DFT-PBE predicts that B substituting for Si in GeSi2O6 (C2) (12.5% B) has a total spin moment per cell of 1 μ_B and a maximum atom-resolved spin moment of 0.257 μ_B.
PET-MAD-S 1.6 (machine-learned potential) predicts that tetragonal Ba1 Hf1 Zn2 (#123) has a C44 of 27.55 GPa, a ν_VRH of 0.304, a longitudinal sound velocity v_l (polycrystalline) of 3.370 km s⁻¹, an aggregate shear-wave velocity V_S of 1.788 km s⁻¹ and an elastic Debye temperature θ_D of 207.1 K.
DFT-PBEsol predicts that trigonal S1 Se1 Sn3 Te1(11-20) surface (#156) (film 6.4 angstroms in thickness) has a VBM depth below vacuum of 4.27 eV.
DFT-PBEsol predicts that trigonal Au5 Cu1 Sn6 (#164) (remark: without LO-TO splitting) has a highest-frequency Γ mode without LO–TO splitting of 217 cm-1.
DFT-PBEsol gives a Sn substitutional on As (Sn_As) in orthorhombic As1 Nb1 P1 Ta1 (#44) (20% Sn doping) a cell parameter a of 3.351 Å, a unit-cell parameter b of 3.460 Å, a c-axis length of 11.47 Å, an avg. dopant–NN distance (6 neighbors) of 2.699 Å and a volume change per atom of 2.068 %.
PW91 gives the (11-20) surface of ZnSiN2 (R3m) (7.7 Å film) (remark: doubtful: it includes the strain energy of another functional's geometry) an E_surf of 1.23 J m⁻².
DFT-PBE gives a neutral Al self-interstitial (Al_i) in cubic Al12 Mo1 (#204) (26-atom simulation cell) a D(E) averaged from about 0.4 eV below to about 0.4 eV above E_F of 0.303 states/eV per atom.
rVV10 gives a two-dimensional structure of orthorhombic PdS2 (1L nanosheet) a ΔH_f of -0.23 eV/atom.
DFT-PBE gives tetragonal Cs1 Ga9 Rb2 (#119) a calculated density of 4.833 g/cc, a nearest-neighbor distance averaged over all atoms of 2.869 Å, a cell parameter a of 6.436 Å, a c-axis length of 15.45 Å, an average nearest-neighbor distance around Rb (CN = 16) of 3.818 Å and an average nearest-neighbor distance around Cs (CN = 16) of 3.798 Å.
In the lab, SrF2 (Fm-3m) shows a static permittivity of 6.5 (300 K, 500 Hz to 100 GHz). DFT-PBEsol gives cubic SrF2 (#225) an ε(0) of 7.1.
DFT-PBEsol predicts that orthorhombic Al1 As2 Ga2 P1 (#44) has a cell parameter a of 3.958 Å, a unit-cell parameter b of 11.87 Å and a c-axis length of 5.590 Å.
In experiments on KH2N (P21/m), the volume is 13.86 Å³/atom (diffraction). PET-OMat-S+D3(BJ) (machine-learned potential) gives KH2N (P42/ncm) an average volume per atom of 12.4 A^3/atom.